First-principles data

TaOIBr (space group C2/m) by r2SCAN meta-GGA -> ε∞ (r2SCAN) 5.99
HSCl (space group P-4) by r2SCAN+D4 -> net magnetization 0.00 μB/atom
ZrNBr (zirconium nitride bromide) (space group P213) by r2SCAN+rVV10 -> volumetric mass density 6.00 g/cc, cohesion energy 5.64 eV/atom
perovskite PbRuO3 (space group Pnma) by r2SCAN meta-GGA -> maximum magnetic moment on an individual atom 1.11 Bohr magnetons, magnetization 0.38 T, modulus of the electron spin polarization P(EF) 97 %, ferromagnetic stabilization energy relative to the lowest competing magnetic order 19 meV per magnetic atom
LiCaC2N (space group P1) by HSE06 hybrid DFT -> computed direct band gap 3.73 eV
V2Tc2O9 (space group C2/m) by r2SCAN+U -> enthalpy of formation -2.01 eV/atom
HfMnFe (space group Imma) by r2SCAN meta-GGA -> net magnetization 1.12 μB/atom
Th2AsCl2 (space group R-3m) by DFT (PBE) -> volumetric mass density 6.49 g/cc, energy above the convex hull of competing phases 10 meV atom⁻¹, cohesion energy 5.34 eV/atom, N(EF) 0.41 per eV per atom
InTaOBr4 (space group C2) by HSE06+D3 -> net magnetization 0.00 μB/atom
B2 RuGa by r2SCAN meta-GGA -> computed Eg 0.00 eV
AgCl (space group R3m) by r2SCAN meta-GGA -> volume 24.4 Å^3/atom; vs lab value: AgCl (Fm-3m): volume = 21.33 Å³/atom (diffraction)
MgHSCl (space group P63mc) by r2SCAN+rVV10 -> net magnetization 0.00 μB/atom
NaCuTe (space group P4/nmm), (0 0 1) facet by r2SCAN meta-GGA -> surface energy σ 0.20 J m-2
Mg2Ni4PtO8 (space group I4/mmm) by r2SCAN+U -> maximum altermagnetic spin splitting 0.48 eV, average AM spin splitting 0.074 eV, E(lowest non-altermagnetic order) − E(lowest altermagnetic order) 30.6 meV per magnetic atom
Ni2FeSe4 (space group C2/m) by r2SCAN+rVV10 -> volumetric mass density 6.62 g/cc, energy above the convex hull of competing phases 34 meV atom⁻¹, cohesion energy 4.00 eV/atom, N(EF) 0.46 per eV per atom
SrCa2SnS4 (space group P2/m) by r2SCAN+rVV10 -> volume 24.5 Å^3/atom
La2PdCuGe6 (space group P4mm) by DFT (PBEsol) -> net magnetization 0.00 μB/atom
KLi2NbO4 (space group I-42m) by r2SCAN meta-GGA -> enthalpy of formation -2.50 eV/atom
LiNbTeO6 (space group R3) by r2SCAN meta-GGA -> volumetric mass density 5.26 g/cc, energy above the convex hull of competing phases -13 meV atom⁻¹, cohesion energy 5.03 eV/atom
K2CrCl4 (potassium tetrachlorochromate(II)) (space group P4/mmm) by r2SCAN+U -> maximum magnetic moment on an individual atom 3.36 Bohr magnetons, magnetization 0.00 T, ferromagnetic stabilization energy relative to the lowest competing magnetic order -23 meV per magnetic atom
MgZn2BeTe4 (space group Pm) by HSEsol -> enthalpy of formation -0.62 eV/atom
ThBi (space group Pm-3m) by DFT (PBE) -> volume 30.7 Å^3/atom
Li2FeO3 (space group Cmc21) by r2SCAN+U -> net magnetization 0.00 μB/atom
AgBaF4 (space group I4/mcm) by DFT (PBE) -> enthalpy of formation -2.53 eV/atom